First-principles data

LiMnAu2 [Fm-3m] by PBEsol+DMFT → largest screened d-shell local moment in the paramagnetic phase 3.781 Bohr magnetons, maximum instantaneous local moment of a d shell 3.872 Bohr magnetons
D019 Mn3Ga [P63/mmc] by r²SCAN → ΔEf -0.10 eV per atom
LaPS [Pnma], +3% uniaxial strain along [100], other dimensions held by r²SCAN → hole conductivity effective mass (directional harmonic mean) 2.610 mₑ, total energy per atom referenced to zero strain 8.369 meV/atom, uniaxial stress (+ tensile, − compressive) 3.732 GPa
Nb2 Si2 Ta1 [P4/mbm] by MACE-MPA-0 (machine-learned potential) → ΔEf -0.69 eV per atom
S2 Te1 Y2 [Immm] by rSCAN (remark: doubtful: it includes the strain energy of another functional's geometry) → ΔEf -2.19 eV per atom
Hf3ZrSe8 [R-3m] by PBEsol (remark: doubtful: it includes the strain energy of another functional's geometry) → ΔEf -1.32 eV per atom
RbGdSeS [P2/m] by SevenNet-l3i5+D3(BJ) (machine-learned potential) → ΔEf -1.89 eV per atom
Ba2 Bi1 Br1 [R3̄m] by WC → computed lowest direct band-gap energy E_dir 0.986 eV
C₁₄H₁₂N₂O₄ [P1̄], ε_biax = +0.8% in the (001) plane by r2SCAN+D3(BJ) → volume per atom 9.2 Å^3/atom [expt.: unstrained C14H12N2O4 (P-1): volume = 9.58 Å³/atom (150 K, diffraction)]
Fe2CoNi [P4/mmm] by MACE-MPA-0 (machine-learned potential) → ΔEf 0.01 eV per atom
tetragonal SrHfO₃ [I4/mcm] by r²SCAN → volume per atom 13.6 Å^3/atom
C5 Fe1 O5 [C2/c] by r2SCAN+rVV10 → volume per atom 14.7 Å^3/atom [expt.: volume = 16.01 Å³/atom (diffraction)]